Computed values

ordered Cd$_{0.5}$Zn$_{0.5}$S (P6$_{3}$mc) (under biaxial strain of +2% in the (10$\bar{1}$0) plane, other dimensions fixed) was studied in PBEsol (remark: doubtful), where its average high-frequency dielectric constant equals 6.317 and its n$_{∞}$ (orientational average) equals 2.513.
Within EAM (force field), TiTaW6 (Pmmm) (+1.6% biaxial strain in the (001) plane, other dimensions held) is found to have a strain energy E$_{s}$ of 14.91 meV/atom and a mean in-plane stress (negative in compression) of 8.838 GPa.
ordered In$_{0.5}$Al$_{0.5}$P (P$\bar{4}$m2) (ε = -3% along [001], all other strain components zero) was studied in GLLB-SC, where its hole effective mass m$_{h}$* harmonically averaged over directions equals 0.309 m0.
β-Ge$_{3}$N$_{4}$ (+0.5% (0001) biaxial strain) was studied in PBEsol, where its strain energy E$_{s}$ equals 0.599 meV/atom and its mean in-plane stress (negative in compression) equals 2.031 GPa.
CoPtPd$_{2}$Si$_{4}$ (Pm) was studied in LDA, where its D(E) averaged from about 0.2 eV below to about 0.2 eV above E$_{F}$ equals 0.278 states/eV per atom.
La$_{2}$MnFeO$_{6}$ (R$\bar{3}$) (-1% axial strain in the [0001] direction) was studied in PET-OMat-S (machine-learned potential) (remark: not the ground state), where its strain energy E$_{s}$ equals 0.764 meV/atom and its σ (uniaxial, tension positive) equals -2.002 GPa.
Within SevenNet-0 (machine-learned potential), InAlAsSb (R3m) is found to have a formation energy of -0.25 eV atom⁻¹.
CdZnGeO$_{4}$ (Imma) was studied in PBEsol, where its calculated direct band gap equals 0.846 eV.
Within PBE, ZrGeSi$_{2}$O$_{8}$ (P2/m) is found to have a volumetric mass density of 4.976 g/cm3, a nearest-neighbor distance averaged over all atoms of 1.847 angstrom, a lattice parameter a of 4.464 angstrom, a lattice constant b of 2.891 angstrom, a cell length c of 8.999 angstrom and a cell angle beta (conventional cell) of 90.87 degrees.
Nb$_{7}$Co$_{6}$ mu phase was studied in RPBE, where its D(E) averaged from about 0.4 eV below to about 0.4 eV above E$_{F}$ equals 1.177 states/eV per atom.
Within PBE+D3(BJ), rock-salt AgCl (Fm-3m) is found to have a static relative permittivity of 11.7. Measurements on it find a static permittivity of 12.3 (at 2 MHz).
NiAuSi$_{4}$ (P4/mmm) was studied in PET-OMat-S (machine-learned potential), where its lowest optical phonon frequency at Γ (imaginary shown as negative) equals 56.96 1/cm.
Within GLLB-SC, BeZnSeTe (P3m1) is found to have a calculated direct band gap of 2.386 eV.
Within PBE, BiTaS$_{2}$ (R$\bar{3}$m) is found to have a D(E) averaged from about 0.2 eV below to about 0.2 eV above E$_{F}$ of 0.647 states/eV per atom and an average electron speed at the Fermi level of 4.267 10⁵ m/s.
Within PBE, NbBi (I4$_{1}$md) (-0.8% (001) biaxial strain) is found to have a strain energy E$_{s}$ of 1.829 meV/atom and a mean in-plane stress (negative in compression) of -1.526 GPa.
Within PBE, CsSrBr$_{3}$ (Pnma) (remark: doubtful) is found to have a hole effective mass m$_{h}$* harmonically averaged over directions of 6.107 m0.
Within vdW-DF-C09, A15 Ta$_{3}$Sn is found to have a mean atomic volume of 18.4 Å³ per atom. Experimentally, Ta3Sn (Pm-3n) has a volume of 18.36 Å³/atom (diffraction).
SnSiO$_{3}$ (Amm2) was studied in LDA, where its formation energy equals -1.55 eV atom⁻¹.
A sheet of InBiPBr (+1% biaxial strain in its plane) was studied in LDA (remark: without LO-TO splitting), where its highest Γ-point phonon frequency equals 255 1/cm.
Within PBE, ordered In$_{1.5}$Ga$_{0.5}$O$_{3}$ (R3) (-1.6% (0001) biaxial strain) is found to have a m$_{e}$* of 0.16 m0.
Within PBEsol, CoPd3 (P4/mmm) is found to have a formation energy of 0.13 eV atom⁻¹.
Within PBE, TiNbRuAl (F$\bar{4}$3m) (at a pressure of 2.5 GPa) is found to have a calculated band-gap energy of 0.00 eV.
Within LAK, cubic LaNiO$_{3}$ (remark: doubtful: it includes the strain energy of another functional's geometry) is found to have a formation energy of -2.54 eV atom⁻¹.
Al$_{2}$TaNbO$_{8}$ (C2/m) was studied in PBE, where its calculated direct band gap equals 1.597 eV.